Compound & Symmetry & System & Functional & Remark & Result & measured \\
\hline
rhombohedral perovskite KNbO$_3$ & - & - & r²SCAN & without LO-TO splitting & highest phonon wavenumber at q = 0 (without LO–TO splitting) 591 1/cm & highest zone-centre phonon = 600 cm⁻¹ (A1(TO) frequency) \\
SrGa2H2 & P-3m1 & - & optB88-vdW & - & DOS within ~0.2 eV of E$_F$ 0.049 states/eV per atom & - \\
tetragonal Ca$_2$SF$_2$ & No. 139 & - & r²SCAN & - & frequency of the highest optical mode at Γ in the computed cell 423.5 1/cm & - \\
ScInAl2N4 & R-3m & - & PBEsol & - & static ε$_r$ 29.2 & - \\
orthorhombic BaSi$_2$ & No. 62 & - & evGW@r2SCAN & - & computed band gap E$_g$ 1.54 eV & band gap = 1.3 eV \\
La3CuSnSe7 & P63 & -1.2% biaxial strain in the (0001) plane & MACE-MPA-0 (machine-learned potential) & - & volume per atom 26.8 Å^3/atom & - \\
trigonal PdAg$_2$Br$_6$ & No. 162 & - & PBEsol & - & G$_{VRH}$ 10.85 GPa; VRH-averaged elastic modulus E 30.50 GPa; stiffness matrix element C11 67.95 GPa; stiffness matrix element C12 43.85 GPa; stiffness matrix element C13 47.69 GPa; stiffness matrix element C33 72.40 GPa & - \\
rhombohedral CsSbCl$_6$ & No. 148 & - & PBEsol & - & G$_{VRH}$ 3.62 GPa; VRH-averaged elastic modulus E 9.39 GPa; stiffness matrix element C11 11.42 GPa; stiffness matrix element C12 4.27 GPa; stiffness matrix element C13 4.16 GPa & - \\